Within DFT-LDA, trigonal ZrSi3C2Ge2 (space group P3m1, #156) is found to have a density of states within about 0.2 eV of the Fermi energy of 0.371 states/eV per atom.
hexagonal VNbS4 (space group P-6m2, #187) (-1.2% biaxial strain in the (0001) plane) was studied in rVV10, where its net spin moment equals 0.2 μ_B/atom.
Within MACE-MPA-0 (machine-learned potential), trigonal V4Al2CO (space group P-3m1, #164) (remark: without LO-TO splitting) is found to have a highest Γ-point phonon frequency of 555 1/cm.
orthorhombic Ni3Sn (space group Pmmn, #59) was studied in DFT (PBE), where its atomic volume equals 13 Å3/atom. In experiments on Ni3Sn (Fm-3m), the volume is 13.37 Å³/atom (diffraction).
cassiterite (SnO2) was studied in DFT (PBE), where its calculated min. direct gap equals 0.206 eV. Experimentally, SnO2 (P42/mnm) has a band gap of 3.6 eV (n-type).
Within r2SCAN meta-GGA, PbCl2 (space group P42/mnm) is found to have a density ρ of 4.581 g/cc, an average nearest-neighbor distance ⟨dNN⟩ of 2.889 angstrom, a lattice constant a of 6.746 angstrom, a cell parameter along the c axis of 4.430 angstrom and a mean Cl-site bond distance (CN = 2) of 2.897 angstrom. As measured, PbCl2 (cotunnite, Pnma) has a density of 5.85 g/cm³.
Within DFT (PBE), Ir is found to have an incompressibility of 351 GPa. Experiment gives it a bulk modulus of 360 GPa (fcc, 300 K, synchrotron powder XRD in diamond-anvil cell).
Within DFT-LDA, SnMoTe4 (space group P-6m2) is found to have a calculated band gap Eg of 0.0 eV.
Within SevenNet-0 (machine-learned potential), tetragonal RbInCuN2 (space group P-4m2, #115) is found to have an atomic volume of 20 Å3/atom.
cubic IrAgO3 (space group Fd-3m, #227) was studied in DFT (PBE), where its density of states within about 0.4 eV of the Fermi energy equals 0.669 states/eV per atom.
rhombohedral ordered Sn0.5Ge2.5N4 (space group R-3m, #166) was studied in PET-OMat-S+D3(BJ) (machine-learned potential) (remark: without LO-TO splitting), where its highest Γ-point phonon frequency equals 790 1/cm.
K2NiF4-type Sr2TiO4 (+1.5% biaxial strain in the (100) plane, other dimensions held) was studied in DFT (PBEsol), where its calculated band gap Eg equals 2.0 eV. Measurements on unstrained Sr2TiO4 (Ruddlesden-Popper n=1 layered perovskite, tetragonal, I4/mmm) find a band gap of 3.33 eV (powder, UV-Vis diffuse reflectance).
hexagonal WRh3 (space group P63/mmc, #194) (+2% biaxial strain in the (0001) plane) was studied in DFT (PBE), where its density of states within about 0.2 eV of the Fermi energy equals 0.752 states/eV per atom and its mean in-plane stress (negative in compression) equals 9.020 GPa.
A sheet of Sb2SSeI2 (-1.5% biaxial strain in its plane) was studied in PBE+D3(BJ) (remark: doubtful), where its CBM effective mass equals 0.50 m_e.
Within HSE06@PBE, WS2 (space group P63/mmc) (+0.75% uniaxial strain along [1-100]) is found to have a calculated band gap Eg of 1.3 eV. In experiments on unstrained WS2 (P63/mmc), the band gap is 1.3 eV (approximate).
RbLiTa2O6 (space group Fm-3m) was studied in MACE-MPA-0+D3(BJ) (machine-learned potential) (remark: without LO-TO splitting), where its highest Γ-point phonon frequency equals 923 1/cm.
trigonal TaNbC (space group P3m1, #156) was studied in SevenNet-l3i5 (machine-learned potential), where its atomic volume equals 14 Å3/atom.
hexagonal Mg2Ni (+2.4% biaxial strain in the (10-10) plane) was studied in DFT-LDA, where its density of states within about 0.4 eV of the Fermi energy equals 0.522 states/eV per atom.
KLaHf2O6 (space group I-42m) was studied in DFT (PBEsol) (remark: doubtful), where its CBM effective mass equals 2.03 m_e.
Within r2SCAN meta-GGA, orthorhombic Ag6GaSb (space group Pmm2, #25) (-2.25% uniaxial strain along [100]) is found to have a distance from silver to the furthest atom in its first coordination sphere of 3.253 angstrom and a mean transverse strain ε_trans of 0.962 %.
Within PBE+D3, ceria (CeO2) (space group Fm-3m, #225) (+0.5% biaxial strain in the (111) plane) is found to have a calculated band gap Eg of 1.9 eV. In experiments on unstrained CeO2 (Fm-3m), the band gap is 3.2 eV (approximate value).
GeC (space group Cm) (+2.4% uniaxial strain along [010]) was studied in DFT (PBE), where its calculated band gap Eg equals 0.0 eV.
Within DFT-LDA, orthorhombic Cu2Te (space group Imm2, #44) is found to have a formation energy from the elements of 0.2 eV/atom. Experimentally, Cu2Te (hexagonal, P6/mmm) has a formation enthalpy of -41.8 kJ/mol (298 K).
Within DFT (PBE), orthorhombic ZrTi2TaVN5 (space group Imm2, #44) is found to have an atomic volume of 10 Å3/atom.